DFT results

Formula	Space group	measured	Theory	Mean atomic volume [Å3/atom]
Cs2RbOs3O12	R-3m	-	DFT (r2SCAN)	16.1
Ir2RuZr3	Cmmm	-	DFT (r2SCAN)	17.6
Ba3LaTi4O12	P4/mmm	-	r2SCAN+U	12.6
MnSrGe	P4/nmm	volume 24.24 Å³/atom (diffraction)	r2SCAN+rVV10	23.7
cesium hexafluoroniobate (CsNbF6)	R-3	volume 18.22 Å³/atom (diffraction)	DFT (r2SCAN)	18.1
Eu2Fe(BO3)2	C2/m	-	r2SCAN+U	11.5
Ga6Ba5F2	P-3c1	-	DFT (r2SCAN)	29.3
Pd3Y2Si5	Ibam	-	DFT (r2SCAN)	16.9
Na4Pa3TaN8	R-3m	-	DFT (r2SCAN)	14.6
BiPt9Y2	P4/mmm	-	DFT (r2SCAN)	17.3
Zn4Au3Rh2	P-3m1	-	DFT (r2SCAN)	14.7
GaCo2Ti2	P4/mbm	-	DFT (r2SCAN)	13.5
RePb2O5	P2/c	-	DFT (r2SCAN)	14.4
Al3GaCu4Y2	P-4m2	-	DFT (r2SCAN)	17.0
BaTe3S6	Cmc21	-	r2SCAN+rVV10	27.2
WYSrBaO6	P-1	-	r2SCAN+U	14.5
Ce2Tl5Br12	C2/m	-	r2SCAN+U	38.9
Al4Zn2Ti3	C2/m	-	DFT (r2SCAN)	15.5
Al5Cr	P6322	-	DFT (r2SCAN)	14.9
NiMn3Cm4O12	P-1	-	r2SCAN+U	11.6
RhNiSrBa	R3m	-	r2SCAN+rVV10	31.4
RbCoTeO6	P312	-	r2SCAN+U	15.6
Sc4GeSbSe2	P2/m	-	DFT (r2SCAN)	21.9
Rb2U3O14Te2	P-1	volume 17.52 Å³/atom (diffraction)	DFT (r2SCAN)	18.1